Simulation summary

| Crystal | Symmetry | System | measured | Method | Remark | Result |
|---|---|---|---|---|---|---|
| Ni<sub>2</sub>PtFe | F-43m | - | - | MACE-MPA-0 (machine-learned potential) | without LO-TO splitting | highest zone-center phonon 205 cm⁻¹ |
| Hg4STe2Se | Pmm2 | - | - | RPBE | - | formation energy -0.31 eV per atom |
| VTa<sub>3</sub>O<sub>10</sub> | Pm | at p = 3 GPa | - | DFT-LDA | - | lattice constant a 6.472 Å; lattice constant b 3.692 Å; lattice constant c 7.507 Å; density 7.104 g/cm³; mean distance to the nearest neighbour 1.859 Å; shortest distance from V to its first shell of neighbours 1.668 Å |
| VTaSe<sub>5</sub> | Pm | - | - | DFT (PBEsol) | - | volume 27.3 Å³ per atom |
| ZnCdS<sub>2</sub> | P6<sub>3</sub>mc | - | - | GLLB-SC | - | electron effective mass 0.18 electron masses |
| B<sub>2</sub>AsN | P-4m2 | - | - | PET-OMAD-S (machine-learned potential) | - | formation energy 0.00 eV per atom |
| Bi<sub>4</sub>Mn<sub>2</sub>MgCa | Pmm2 | at p = 2 GPa | - | DFT (PBEsol) | - | volume 23.8 Å³ per atom |
| V<sub>3</sub>HfSi<sub>8</sub> | Amm2 | uniaxial [001] strain of +1.5% | - | PET-OMat-S (machine-learned potential) | - | volume 14.0 Å³ per atom |
| Ru<sub>2</sub>SnPb<sub>3</sub>O<sub>9</sub> | P4/mmm | - | - | DFT (PBEsol) | - | largest spin moment on one atom 1.206 μB |
| Ti8Si5Ge3 | C2/m | -2% biaxial strain in the (100) plane | - | DFT (PBE) | doubtful: the average over energy may be far from the value at the Fermi level itself, and can even change the other way | density of states within about 0.4 eV of the Fermi level 0.561 states/eV per atom |
| zinc tin nitride (ZnSnN<sub>2</sub>) | P3m1 | - | - | HSE06 hybrid DFT | - | computed band gap 0.00 eV |
| AlWCr<sub>2</sub>N<sub>4</sub> | P3m1 | - | - | DFT (PBEsol) | doubtful | density of states within about 0.4 eV of the Fermi level 0.609 states/eV per atom |
| AlScN<sub>2</sub> | P4/mmm | (001) biaxial strain, ε = +1% | - | DFT (PBE) | doubtful | mean electronic relative permittivity 9.079 |
| tin(IV) oxide (SnO<sub>2</sub>) | P6<sub>2</sub>22 | - | SnO2 (P42/mnm): band gap 3.6 eV (300 K, optical) | PBE0@PBE | - | computed smallest direct gap 4.505 eV |
| beta-elemental tin | I4<sub>1</sub>/amd | - | - | PET-OMat-S (machine-learned potential) | - | lowest optical phonon at the zone centre (negative if imaginary) 59.62 cm⁻¹ |
| LaLuO3 | R-3c | - | - | MACE-MPA-0 (machine-learned potential) | without LO-TO splitting | highest zone-center phonon 633 cm⁻¹ |
| W<sub>3</sub>Ta<sub>2</sub>CN<sub>4</sub> | Amm2 | uniaxial [001] strain of +1% | - | DFT (PBEsol) | - | lattice constant a 2.846 Å; lattice constant b 2.887 Å; lattice constant c 25.30 Å; density 15.68 g/cm³; mean distance to the nearest neighbour 2.195 Å; shortest distance from C to its first shell of neighbours 2.194 Å |
| PtCs<sub>2</sub>C<sub>2</sub> | P-3m1 | - | volume 28.71 Å³/atom (diffraction) | DFT (PBE) | - | volume 30.2 Å³ per atom |
| SnTiO<sub>4</sub> | Pnc2 | uniaxial strain ∥ [010]: -2.4%, transverse dimensions constant | - | GLLB-SC | - | computed smallest direct gap 5.176 eV |
| ReMo<sub>3</sub>S<sub>8</sub> | Pmm2 | (010) biaxial strain, ε = -1.6% | - | r2SCAN+D3(BJ) | - | lattice constant a 3.112 Å; lattice constant b 12.38 Å; lattice constant c 5.413 Å; density 5.814 g/cm³; mean distance to the nearest neighbour 2.384 Å; shortest distance from Re to its first shell of neighbours 2.361 Å |
| Ni<sub>4</sub>FeYSe<sub>8</sub> | F-43m | - | - | DFT (PBE) | - | lattice constant a 10.51 Å; density 5.782 g/cm³; mean distance to the nearest neighbour 2.471 Å; shortest distance from Fe to its first shell of neighbours 2.465 Å; longest distance from Fe to its first shell of neighbours 2.465 Å |
| NaRbH<sub>2</sub> | P4/mmm | - | - | TPSS | - | hole mass (harmonic mean over directions) 0.950 m_e |
| Cd4S2SeTe | Cm | - | - | HSE06 hybrid DFT | - | computed band gap 1.06 eV |
| barium metatitanate (BaTiO<sub>3</sub>) | Amm2 | (010) biaxial strain, ε = +0.75% | unstrained BaTiO3 (perovskite, P4mm): band gap 3.22 eV | GW (G₀W₀@PBE) | - | computed band gap 3.67 eV |